At the HSE06+D3 level, boron nitride [P63/mmc] shows a lattice thermal conductivity along a at 300 K by the Boltzmann equation in HSE06 of 301.19 W/(m K), a lattice thermal conductivity along b at 300 K by the Boltzmann equation in HSE06 of 301.19 W/(m K), a lattice thermal conductivity along c at 300 K by the Boltzmann equation in HSE06 of 4.84 W/(m K), a share of the heat-carrying phonons' scattering that is by four-phonon collisions at 300 K by the Boltzmann equation in HSE06 of 8.2 %, a lattice thermal conductivity in its best direction at 300 K by the Boltzmann equation in HSE06 of 301.19 W/(m K) and a free path beyond which half of the heat is carried at 300 K by the Boltzmann equation in HSE06 of 81.3 nm. Experimentally, BN (hexagonal (α-BN), P63/mmc) has a thermal conductivity of 2.9 W/(m K) (along c). Experimentally, BN (hexagonal, P63/mmc) has a thermal conductivity of 400 W/(m K) (in the basal plane, 298 K, bulk, approximate).
At the HSE06 hybrid DFT level, Zn2SeO3F2 [Pnma] shows a lattice thermal conductivity along a at 300 K by the Boltzmann equation in HSE06 of 2.32 W/(m K), a lattice thermal conductivity along b at 300 K by the Boltzmann equation in HSE06 of 3.46 W/(m K), a lattice thermal conductivity along c at 300 K by the Boltzmann equation in HSE06 of 2.28 W/(m K), a free path beyond which half of the heat is carried at 300 K by the Boltzmann equation in HSE06 of 17.4 nm, a mean lattice thermal conductivity with one isotope of each element at 300 K by the Boltzmann equation in HSE06 of 2.71 W/(m K) and a share of the heat-carrying phonons' scattering that is by four-phonon collisions at 300 K by the Boltzmann equation in HSE06 of 6.4 %.
According to HSE06 hybrid DFT, 6H-gallium phosphide [P63mc] has a lattice thermal conductivity along a at 300 K by the Boltzmann equation in HSE06 of 99.32 W/(m K), a lattice thermal conductivity along b at 300 K by the Boltzmann equation in HSE06 of 99.32 W/(m K), a lattice thermal conductivity along c at 300 K by the Boltzmann equation in HSE06 of 73.62 W/(m K), a free path beyond which half of the heat is carried at 300 K by the Boltzmann equation in HSE06 of 913.1 nm, a mean lattice thermal conductivity with one isotope of each element at 300 K by the Boltzmann equation in HSE06 of 99.22 W/(m K) and a share of the heat-carrying phonons' scattering that is by four-phonon collisions at 300 K by the Boltzmann equation in HSE06 of 16.0 %. Experiment gives GaP (F-43m) a thermal conductivity of 110 W/(m K) (300 K). Experiment gives GaP (cubic, F-43m) a thermal conductivity of 0.77 W/(cm K), or 77 W/(m K) (300 K).
According to HSE06 hybrid DFT, AlZnON [Pca21] has a lattice thermal conductivity along a at 300 K by the Boltzmann equation in HSE06 of 28.78 W/(m K), a lattice thermal conductivity along b at 300 K by the Boltzmann equation in HSE06 of 24.74 W/(m K), a lattice thermal conductivity along c at 300 K by the Boltzmann equation in HSE06 of 32.31 W/(m K), a free path beyond which half of the heat is carried at 300 K by the Boltzmann equation in HSE06 of 307.1 nm, a mean lattice thermal conductivity with one isotope of each element at 300 K by the Boltzmann equation in HSE06 of 29.77 W/(m K) and a share of the heat-carrying phonons' scattering that is by four-phonon collisions at 300 K by the Boltzmann equation in HSE06 of 4.6 %.
According to HSE06 hybrid DFT, Ga2BeO4 [Pnma] has a lattice thermal conductivity along a at 300 K by the Boltzmann equation in HSE06 of 6.79 W/(m K), a lattice thermal conductivity along b at 300 K by the Boltzmann equation in HSE06 of 10.46 W/(m K), a lattice thermal conductivity along c at 300 K by the Boltzmann equation in HSE06 of 13.41 W/(m K), a free path beyond which half of the heat is carried at 300 K by the Boltzmann equation in HSE06 of 50.7 nm, a mean lattice thermal conductivity with one isotope of each element at 300 K by the Boltzmann equation in HSE06 of 10.34 W/(m K) and a share of the heat-carrying phonons' scattering that is by four-phonon collisions at 300 K by the Boltzmann equation in HSE06 of 5.0 %.
At the HSE06 hybrid DFT level, schafarzikite-type NiSb2O4 (remark: without scattering by spins) shows a lattice thermal conductivity along a at 300 K by the Boltzmann equation in HSE06 of 2.59 W/(m K), a lattice thermal conductivity along b at 300 K by the Boltzmann equation in HSE06 of 2.59 W/(m K), a lattice thermal conductivity along c at 300 K by the Boltzmann equation in HSE06 of 4.13 W/(m K), a mean lattice thermal conductivity with one isotope of each element at 300 K by the Boltzmann equation in HSE06 of 3.13 W/(m K) and a lattice thermal conductivity in its best direction at 300 K by the Boltzmann equation in HSE06 of 4.13 W/(m K).
At the HSE06 hybrid DFT level, NiSiO3 [C2/c] (remark: without scattering by spins) shows a lattice thermal conductivity along a at 300 K by the Boltzmann equation in HSE06 of 4.01 W/(m K), a lattice thermal conductivity along b at 300 K by the Boltzmann equation in HSE06 of 3.26 W/(m K), a lattice thermal conductivity along c at 300 K by the Boltzmann equation in HSE06 of 7.83 W/(m K), a mean lattice thermal conductivity with one isotope of each element at 300 K by the Boltzmann equation in HSE06 of 5.13 W/(m K) and a lattice thermal conductivity in its best direction at 300 K by the Boltzmann equation in HSE06 of 8.09 W/(m K).
At the HSE06 hybrid DFT level, bismutocolumbite (bismuth niobate) shows a lattice thermal conductivity along a at 300 K by the Boltzmann equation in HSE06 of 3.32 W/(m K), a lattice thermal conductivity along b at 300 K by the Boltzmann equation in HSE06 of 2.91 W/(m K), a lattice thermal conductivity along c at 300 K by the Boltzmann equation in HSE06 of 2.53 W/(m K), a free path beyond which half of the heat is carried at 300 K by the Boltzmann equation in HSE06 of 8.5 nm, a mean lattice thermal conductivity with one isotope of each element at 300 K by the Boltzmann equation in HSE06 of 2.93 W/(m K) and a share of the heat-carrying phonons' scattering that is by four-phonon collisions at 300 K by the Boltzmann equation in HSE06 of 11.8 %.
At the HSE06 hybrid DFT level, Zr3HfO8 [P1] shows a lattice thermal conductivity along a at 300 K by the Boltzmann equation in HSE06 of 7.78 W/(m K), a lattice thermal conductivity along b at 300 K by the Boltzmann equation in HSE06 of 8.82 W/(m K), a lattice thermal conductivity along c at 300 K by the Boltzmann equation in HSE06 of 7.59 W/(m K), a free path beyond which half of the heat is carried at 300 K by the Boltzmann equation in HSE06 of 42.3 nm, a mean lattice thermal conductivity with one isotope of each element at 300 K by the Boltzmann equation in HSE06 of 8.11 W/(m K) and a share of the heat-carrying phonons' scattering that is by four-phonon collisions at 300 K by the Boltzmann equation in HSE06 of 3.0 %.
According to HSE06 hybrid DFT, Al3Ga3O8 [P-1] has a lattice thermal conductivity along a at 300 K by the Boltzmann equation in HSE06 of 14.19 W/(m K), a lattice thermal conductivity along b at 300 K by the Boltzmann equation in HSE06 of 21.64 W/(m K), a lattice thermal conductivity along c at 300 K by the Boltzmann equation in HSE06 of 8.84 W/(m K), a free path beyond which half of the heat is carried at 300 K by the Boltzmann equation in HSE06 of 146.0 nm, a mean lattice thermal conductivity with one isotope of each element at 300 K by the Boltzmann equation in HSE06 of 15.87 W/(m K) and a share of the heat-carrying phonons' scattering that is by four-phonon collisions at 300 K by the Boltzmann equation in HSE06 of 2.9 %.
At the HSE06 hybrid DFT level, rhombohedral lanthanum aluminate [R-3c] shows a lattice thermal conductivity along a at 300 K by the Boltzmann equation in HSE06 of 8.06 W/(m K), a lattice thermal conductivity along b at 300 K by the Boltzmann equation in HSE06 of 8.06 W/(m K), a lattice thermal conductivity along c at 300 K by the Boltzmann equation in HSE06 of 10.73 W/(m K), a free path beyond which half of the heat is carried at 300 K by the Boltzmann equation in HSE06 of 3.8 nm, a mean lattice thermal conductivity with one isotope of each element at 300 K by the Boltzmann equation in HSE06 of 8.96 W/(m K) and a share of the heat-carrying phonons' scattering that is by four-phonon collisions at 300 K by the Boltzmann equation in HSE06 of 9.9 %. Measurements on it find a thermal conductivity of 11.5 W/(m K) (295 K, dc heated bar) and a thermal conductivity of 0.32 W/(cm K) (single crystal, substrate at superconducting YBCO bolometer operating temperature).